How well do first-principles methods describe C14 HfMn2 (P63/mmc)?

Formation energy. Calculations give -0.256 eV/atom with MACE-MPA-0 (a learned potential that was trained on PBE), at its own relaxed structure and not DFT's, -0.01 eV/atom with PBE0, -0.239 eV/atom with PBE, -0.3 eV/atom with vdW-DF3-opt2, -0.24 eV/atom with RPBE, -0.295 eV/atom with revPBE+D3, -0.245 eV/atom with LDA, -0.247 eV/atom with PBEsol, -0.192 eV/atom with r²SCAN, 0.003 eV/atom with HSE06, -0.254 eV/atom with BEEF-vdW, with its ensemble's spread, -0.26 eV/atom with PET-OMat (a learned potential that was trained on PBE), at its own relaxed structure and not DFT's, -0.298 eV/atom with rev-vdW-DF2 and -0.154 eV/atom with PET-OMATPES (a learned potential that was trained on r²SCAN), at its own relaxed structure and not DFT's. In the lab it is -60.9 kJ/mol, or -0.2104 eV/atom (formation enthalpy, powder, high-temperature direct synthesis calorimetry).

Lattice constant c. Calculations give 8.215 Å with r²SCAN+rVV10, 8.618 Å with PBE0, 8.012 Å with AM05, 8.483 Å with HSEsol, 8.021 Å with PBEsol, 8.261 Å with r²SCAN, 8.509 Å with LAK, 8.49 Å with r²SCANh, 8.046 Å with vdW-DF-cx, 8.153 Å with PBE, 8.072 Å with vdW-DF3-opt2, 7.959 Å with LDA, 8.21 Å with r²SCAN+D3 and 8.067 Å with revPBE+D3. Measurements give 8.213 Å (MgZn2 type, X-ray powder diffraction) and 8.237 Å (MgZn2 type (C14)).

Lattice constant a. Calculations give 4.856 Å with optB86b-vdW, 5.407 Å with PBE0, 5.14 Å with r²SCAN+D4, 5.331 Å with HSEsol, 4.989 Å with RPBE, 4.859 Å with rev-vdW-DF2, 4.827 Å with PBEsol, 4.777 Å with LDA, 4.889 Å with r²SCAN, 4.853 Å with vdW-DF3-opt2, 4.894 Å with PBE, 4.97 Å with revPBE, 4.873 Å with optB88-vdW and 5.122 Å with r²SCAN+D3. Experiment gives 4.995 Å (MgZn2 type, X-ray powder diffraction) and 5.007 Å (MgZn2 type (C14)).